Simulation summary

Within PBEsol, Fe3 Ni3 Si2 in #47 (+2% (100) biaxial strain, out-of-plane dimension fixed) is found to have an electronic density of states near the Fermi level (within about 0.2 eV) of 0.691 states/eV per atom, a near-E_F spin polarization of -49.90 % and a max. atomic spin moment m_s of 2.255 μ_B.
Within LDA, Al1 Li1 Pt1 Sn1 in #216 is found to have an enthalpy of formation of -0.58 eV/atom.
Cu7 Mn1 Sb4 in #38 (-2% uniaxial strain parallel to [001]) was studied in PBE, where its average volume per atom equals 16.7 Å³ per atom.
Al1 As4 B1 In2 in #156 was studied in GFN1-xTB (tight binding) (remark: without LO-TO splitting), where its highest-frequency Γ mode without LO–TO splitting equals 601 cm^-1.
Within PET-OMat-S (machine-learned potential), C2 N3 Zr5 in #166 is found to have a frequency of the lowest Γ-point optical mode (negative values denote imaginary frequencies) of 96.65 cm^-1.
Within PBE, ScInGa2O6 in P-3m1 is found to have a calculated E_g^dir of 2.372 eV.
Within PBEsol+D3, alpha-Si3N4 in P31c is found to have a calculated energy gap of 4.42 eV. Experimentally, Si3N4 (P31c) has an optical gap of 5.6 eV (powder, diffuse reflectance edge).
Within LDA, a sheet of GeBi2STe3 (remark: doubtful) is found to have an EA of 5.18 eV.